When gamma''-NbNi3 (I4/mmm) is calculated with SevenNet-l3i5 (machine-learned potential), the average volume per atom is 12.4 Å^3/atom. When NbNi3 (I4/mmm) is measured, the volume is 12.14 Å³/atom (diffraction).
When LaGa3B4O12 (R32) is calculated with DFT-PBE, the calculated lowest direct band-gap energy E_dir is 4.410 eV.
We ran TASK on ScPbPBr2 (P-6m2) (at 3 GPa) and found that its calculated electronic band gap is 1.35 eV.
When lithium zinc nitride (F-43m) (under biaxial strain of +1.6% in the (110) plane, other dimensions fixed) is calculated with DFT-PBEsol (remark: without LO-TO splitting), the highest Γ-point phonon frequency is 470 1/cm.
We ran DFT-PBEsol on MgZn2O3 (Cm) (Cm configuration, 50% heteroatomic pairs) and found that its formation energy is -1.86 eV atom⁻¹.
When In3GaAl2Sb6 (P-4m2) is calculated with DFT-r2SCAN (remark: without LO-TO splitting), the highest Γ-point phonon frequency is 320 1/cm.
We ran DFT-PBEsol on Pt7Rh (P4/mmm) and found that its average volume per atom is 15.0 Å^3/atom.
When lanthanum zinc titanate (R-3) is calculated with r2SCAN0, the calculated lowest direct band-gap energy E_dir is 5.857 eV. Experimentally, La2ZnTiO6 (P21/c) has a band gap of 3.9 eV (powder, diffuse reflectance).
When In3GaAlAs5 (Cm) is calculated with LAK, the calculated electronic band gap is 0.78 eV.
When PbHfSi3O9 (P-6c2) is calculated with DFT (LDA) (remark: doubtful: it includes the strain energy of another functional's geometry), the formation energy is -2.99 eV atom⁻¹.
We ran DFT-PBE on NbAl5 (P6322) (uniaxial [0001] strain of +1.6%) and found that its frequency of the lowest Γ-point optical mode (negative values denote imaginary frequencies) is 111.6 1/cm.
We ran SevenNet-0 (machine-learned potential) on L12 ScPd3 and found that its average volume per atom is 16.2 Å^3/atom. When it is measured, the volume is 15.63 Å³/atom (diffraction).
We ran DFT (LDA) on NiAs-type nickel selenide ((11-20) in-plane biaxial strain of +2%) and found that its electronic DOS in a window of about ±0.2 eV centered on the Fermi energy is 0.590 states/eV per atom, its energy difference ΔE with respect to the unstrained lattice is 5.479 meV atom⁻¹ and its average in-plane normal stress (+ tensile, − compressive) is 3.113 GPa.
We ran Tersoff (force field) on Ge2Si3 (R-3m) ((11-20) in-plane biaxial strain of +1.5%) and found that its energy difference ΔE with respect to the unstrained lattice is 5.433 meV atom⁻¹ and its average in-plane normal stress (+ tensile, − compressive) is 2.699 GPa.
We ran DFT-PBEsol on a sheet of InGaSe2 (remark: doubtful) and found that its CBM depth below vacuum is 4.21 eV.
We ran GFN1-xTB (tight binding) on boron arsenide (P63/mmc) ((0001) in-plane biaxial strain of +1%) and found that its frequency of the lowest Γ-point optical mode (negative values denote imaginary frequencies) is -187.9 1/cm.